rubidium hexachloroplumbate (Rb2PbCl6) (Fm-3m); PET-OMAD-S (machine-learned potential); volume 29.5 Å³ per atom; vs experiment: volume = 29.43 Å³/atom (diffraction)
fluorite-type CoSi2 (Fm-3m), -0.8% biaxial strain in the (001) plane; GFN1-xTB (tight binding); lowest optical phonon at the zone centre (negative if imaginary) 296.3 cm⁻¹
Hg2Cd2Cl3I5 (Pmm2), +3% biaxial strain in the (001) plane; LDA; calculated smallest direct gap 0.986 eV
WReSe4 (P21/m), at 6 GPa; PBE+D3(BJ); lattice constant a 5.813 Å; lattice constant b 3.227 Å; lattice constant c 11.94 Å; density 10.25 g/cm³; mean distance to the nearest neighbour 2.505 Å; shortest distance from W to its first shell of neighbours 2.502 Å
B2 RuHf (Pm-3m); PBE (remark: without LO-TO splitting); highest zone-center phonon 163 cm⁻¹
Pb2BiNbO6 (lead bismuth niobium oxide) (P4/mmm); SevenNet-0 (machine-learned potential); formation energy -1.47 eV per atom
Cd3F2Br2Cl2 (Fmmm), +1% uniaxial strain along [001]; PBE; lattice constant a 8.615 Å; lattice constant b 10.74 Å; lattice constant c 11.70 Å; density 3.718 g/cm³; mean distance to the nearest neighbour 2.409 Å; shortest distance from F to its first shell of neighbours 2.154 Å
Li2TiWO6 (lithium titanium tungsten oxide) (R3), at 9 GPa; HSEsol; calculated smallest direct gap 5.007 eV
cubic hafnium pyrovanadate (Pa-3), +0.8% biaxial strain in the (111) plane; PBEsol; volume 17.6 Å³ per atom; vs experiment: unstrained HfV2O7 (Pa-3): volume = 16.77 Å³/atom (diffraction)
Al3Ba3SiGe2 (R32), +4.5% biaxial strain in the (0001) plane; PBE; lattice constant a 7.908 Å; lattice constant c 15.11 Å; density 4.055 g/cm³; mean distance to the nearest neighbour 2.954 Å; shortest distance from Si to its first shell of neighbours 2.594 Å; longest distance from Si to its first shell of neighbours 2.594 Å
Pb2MgS2Se (Immm), -2.4% biaxial strain in the (001) plane; PBE (remark: without LO-TO splitting); highest zone-center phonon 210 cm⁻¹
rhombohedral LaAlO3 (R-3c), +1% biaxial strain in the (11-20) plane; PBEsol; electron effective mass 0.59 electron masses